Computed values

Crystal	Symmetry	Case	experiment	Functional	Remark	Result
monoclinic GaLiO7V2	No. 5	-	-	PBE+U	-	V/N 12.4 Å³/atom
GaAlPSb	Pmm2	+2% biaxial strain in the (010) plane, other dimensions held	-	PBE0	doubtful: the step to a band edge, which was taken from another method's bands, may not hold here	calculated band gap 1.45 eV
monoclinic AuO7RuV2	No. 5	-	-	r²SCAN	-	largest on-site spin moment 0.833 μ_B
monoclinic ordered In0.75Ga0.25As0.25Sb0.75	No. 8	under uniaxial strain of +1.5% in the [100] direction, other dimensions fixed	-	GGA-PBEsol	-	energy relative to the unstrained structure 1.869 meV per atom; uniaxial stress σ (positive in tension) 1.299 GPa
rock-salt europous oxide	-	under uniaxial strain of -1% in the [111] direction	unstrained EuO (Fm-3m): volume 17.01 Å³/atom (diffraction)	GGA-PBE	-	V/N 16.1 Å³/atom
orthorhombic AuGaH4	No. 65	-	-	PBE+D3(BJ)	-	unit-cell parameter a 5.488 Å; lattice constant b 6.915 Å; c-axis lattice parameter 3.434 Å; density 6.899 g/cm^3; nearest-neighbor distance averaged over all atoms 1.610 Å
YScO3	P63/mmc	-0.8% uniaxial strain along [1-100]	YScO3 (phase not stated): band gap 5.8 eV (film, co-sputtered on Ge)	HSE	-	calculated band gap 4.90 eV
orthorhombic ordered Ge0.5Si0.5O2	No. 20	-	-	SevenNet-l3i5 (machine-learned potential)	-	V/N 15.4 Å³/atom
hexagonal CoMoSi	No. 189	-	-	MACE-MPA-0 (machine-learned potential)	-	isotropic shear modulus μ (Hill approximation) 108.7 GPa; isotropic Young's modulus in the Voigt–Reuss–Hill (VRH) scheme 286.4 GPa; C11 372.8 GPa; C12 159.2 GPa; C13 238.4 GPa; C33 349.9 GPa
Cd6Se5Te	Cm	+1.6% biaxial strain in the (100) plane	-	LDA	-	energy relative to the unstrained structure 3.037 meV per atom; average in-plane stress (tensile positive) 1.173 GPa
cubic Al16Co7Zr6	No. 225	under uniaxial strain of +1% in the [001] direction, other dimensions fixed	-	PET-MAD-S 1.6 (machine-learned potential)	-	energy relative to the unstrained structure 0.918 meV per atom; uniaxial stress σ (positive in tension) 1.932 GPa
WMoS2Te2	Cm	+1.5% biaxial strain in the (100) plane, other dimensions held	-	r2SCAN+D3(BJ)	-	reciprocal of the direction-averaged inverse hole effective mass 1.174 m_e; energy relative to the unstrained structure 5.780 meV per atom; average in-plane stress (tensile positive) 2.835 GPa
monoclinic AgF3MnO	No. 4	-	-	PBE+U	-	magnetization M 0.50 μ_B/atom
monoclinic CdO3Zn2	No. 8	under uniaxial strain of +3% in the [100] direction, other dimensions fixed	-	GGA-PBEsol	doubtful	energy relative to the unstrained structure 5.665 meV per atom
h-BN	P63/mmc	+0.8% uniaxial strain along [11-20]	unstrained BN (hexagonal, P63/mmc): band gap 6.4 eV (approximate)	SCAN	-	calculated band gap 3.97 eV
orthorhombic Mn2O5Sr2	No. 55	-	-	GGA-PBEsol	not the ground state	magnetization M 0.89 μ_B/atom
cubic Ce2CoO6Zr	No. 225	-	-	GGA-PBE	-	density of states N(E) averaged over approximately E_F ± 0.2 eV 1.472 states/eV per atom; spin polarisation of the electronic states near the Fermi level 99.99 %; largest on-site spin moment 1.137 μ_B
KRbFBr	Pmmm	at 1 GPa	-	GGA-PBEsol	-	V/N 25.4 Å³/atom
Fe5NiO8	R-3m	-	-	GGA-PBE	not the ground state; doubtful	V/N 9.9 Å³/atom
LaNi2ZnSi	I4mm	-	-	PET-OMat-S (machine-learned potential)	-	V/N 17.0 Å³/atom
trigonal AuS5SbSn2	No. 156	-	-	GGA-PBE	-	density 5.367 g/cm^3; nearest-neighbor distance averaged over all atoms 2.653 Å; unit-cell parameter a 3.981 Å; average S-site bond length (first coordination sphere) 2.973 Å
tetragonal GaIn5Sb6	No. 115	-	-	GGA-PBEsol	-	heat of formation -0.07 eV/atom
rhombohedral Ag2AuInPd	No. 160	-3.6% (0001) biaxial strain	-	GGA-PBEsol	-	density of states N(E) averaged over approximately E_F ± 0.2 eV 0.315 states/eV per atom; energy relative to the unstrained structure 23.66 meV per atom; average in-plane stress (tensile positive) -6.793 GPa
cubic strontium difluoride	-	-	static permittivity 6.45 (single crystal, 300 K, at 8.5 GHz)	GGA-PBE	-	ε_s 7.8
cubic OPb3Sn	No. 221	-	-	GGA-PBEsol	-	V/N 24.9 Å³/atom
1T-titanium(IV) selenide	-	at 6 GPa	-	GFN1-xTB (tight binding)	doubtful: it relaxed to a cell whose proportions differ from the given one's by over 8%	density of states N(E) averaged over approximately E_F ± 0.2 eV 2.002 states/eV per atom; average Fermi velocity 0.586 10⁵ m/s
InGaTe2	I222	+1.2% biaxial strain in the (001) plane	-	GGA-PBEsol	-	energy relative to the unstrained structure 1.406 meV per atom; average in-plane stress (tensile positive) 0.744 GPa
beta-gallium monosulfide	-	under uniaxial strain of +0.75% in the [1-100] direction	-	PBE+D3(BJ)	-	⟨ε_⊥⟩ -0.188 %
tetragonal ordered PbZr0.5Hf0.5O3	No. 107	-	-	TPSS	doubtful: it includes the strain energy of another functional's geometry	heat of formation -2.60 eV/atom
orthorhombic ordered Ca0.5Sr0.5TiO3	No. 38	-3% (001) biaxial strain	-	r²SCAN	-	largest Ti–ligand distance in the first coordination shell 2.056 Å; strain along the (001) plane normal 2.389 %
monoclinic Ge3Sb2Se3Te3	No. 12	-	-	LDA	-	V/N 26.1 Å³/atom
Sr	Im-3m	-	Sr (Fm-3m): Young's modulus 15.69 GPa (polycrystal, 298 K); Sr (α (A1), Fm-3m): shear modulus 6.03 GPa (298 K)	r²SCAN	-	density of states N(E) averaged over approximately E_F ± 0.2 eV 1.452 states/eV per atom; average Fermi velocity 2.939 10⁵ m/s; isotropic shear modulus μ (Hill approximation) 3.51 GPa; isotropic Young's modulus in the Voigt–Reuss–Hill (VRH) scheme 9.47 GPa; C11 10.95 GPa; C12 10.10 GPa